First-principles data

compound, space group, case, method, remark, result, expt.
rock-salt rubidium chloride, -, -, LDA, -, cell volume per atom 32.5 A^3/atom, volume = 35.60 Å³/atom (diffraction)
GaB3N2P2, Imm2, +1.6% biaxial strain in the (010) plane, PBE+D3(BJ), -, lattice parameter along the a axis 3.049 Å; unit-cell edge length b 14.54 Å; c lattice constant 5.174 Å; mass density 2.781 g/cm^3; average nearest-neighbour interatomic distance 1.715 Å; shortest bond length from N to its first coordination sphere 1.441 Å, -
CdCo3O4, Pm, -, PBEsol, not the ground state, formation energy per atom -0.69 eV atom⁻¹, -
Zr2S3Te, "P3m1, no. 156", "(0001) in-plane biaxial strain of +3%, no out-of-plane cell relaxation", PBE+rVV10L, -, average DOS within approximately ±0.2 eV of the Fermi level 0.447 states/eV per atom, -
Co2FeAl, "Cmmm, no. 65", "Cmmm-type order, 67% pairs of dissimilar atoms", PBEsol, -, formation energy per atom -0.31 eV atom⁻¹, "Co2FeAl (alloy, Pm-3m): formation enthalpy = -90 kJ/mol (298 K, high-temperature direct synthesis calorimetry)"
HfZrN, "Cmmm, no. 65", +2% strain applied along the [010] axis, PET-OMat-S (machine-learned potential), -, lowest optical-branch frequency at the BZ center (negative for an imaginary mode) 76.47 cm⁻¹, -
ReMoS4, -, sheet, PBEsol, -, work function Φ 4.51 eV, -
Cr2O3 (chromia), "R-3c, no. 167", -0.5% equibiaxial strain in (0001), rigid-ion Morse (force field), -, strain-induced change in total energy 0.625 meV/atom; mean in-plane normal stress in the tension-positive convention -2.044 GPa, -
HfTiNbN3, "P3m1, no. 156", -, PET-MAD-S 1.6 (machine-learned potential), -, cell volume per atom 10.7 A^3/atom, -
Zr5WN6, "C2/m, no. 12", -, PBEsol, -, average DOS within approximately ±0.4 eV of the Fermi level 0.370 states/eV per atom, -
W2Mo2GeSi7, "P4mm, no. 99", -2.4% equibiaxial strain in (001), PBEsol, -, average DOS within approximately ±0.4 eV of the Fermi level 0.142 states/eV per atom, -
Na6Ti2MnF18, "P-3m1, no. 164", -, PBE+U, -, formation energy per atom -3.26 eV atom⁻¹, -
Mn3Co5, "Im-3m, no. 229", -, PBEsol, doubtful, average DOS within approximately ±0.2 eV of the Fermi level 1.059 states/eV per atom, -
O3-type sodium chromium disulfide, "R-3m, no. 166", -, PBE, -, mass density 3.195 g/cm^3; average nearest-neighbour interatomic distance 2.540 Å; lattice parameter along the a axis 3.588 Å; c lattice constant 19.45 Å; S-site bond length averaged over the 3 nearest neighbours 2.435 Å, "density = 3.3 g/cm³ (caswellsilverite, calculated from cell, X-ray), a = 3.534, c = 19.49 Å (CsCl2I type)"
Rb2NiSi2O6, "C2221, no. 20", -, r2SCAN, -, magnetic moment 0.18 μB/atom, -
LiCd, "Pm-3m, no. 221", 1 GPa, CHGNet 0.3.0 (machine-learned potential), -, cell volume per atom 18.0 A^3/atom, -
cubic cesium thallium trichloride, "Fm-3m, no. 225", +3% strain applied along the [111] axis, HSE06@PBE, -, computed Eg^dir 1.674 eV, -
HfZrTi2O8, P422, -, r2SCAN, doubtful, harmonic mean of the directional hole effective masses 2.734 m0, -
Al4P2AsSb, "R3m, no. 160", -, PBE, -, "c13 34.02 GPa; c33 138.5 GPa; c44 34.03 GPa; ν_VRH 0.257; calculated Vickers hardness (empirical relation) 5.914 GPa; speed of sound (longitudinal, polycrystalline) 6.101 km/s", -
AsP3, "Cm, no. 8", -, optB88-vdW, doubtful: it includes the strain energy of another functional's geometry, formation energy per atom 0.04 eV atom⁻¹, -
Rb6BiAs, "P4/mmm, no. 123", 4.5 GPa, r2SCAN+D4+SOC, -, electron band mass 0.16 m0, -
γ-Ca2SiO4, Pnma, -4.5% biaxial strain in the (001) plane, HSE06@PBE, -, computed band-gap energy 6.20 eV, -
Pt2SSe3, "Pm, no. 6", "Pm-type order, 42% pairs of dissimilar atoms", rev-vdW-DF2, -, cell volume per atom 20.0 A^3/atom, -
Cs2Au2Br5Cl, "Fmm2, no. 42", -1.5% equibiaxial strain in (001), PBE, -, longest center-to-vertex distance in the Cs coordination polyhedron 4.072 Å; εzz (z normal to the (001) plane) 0.893 %, -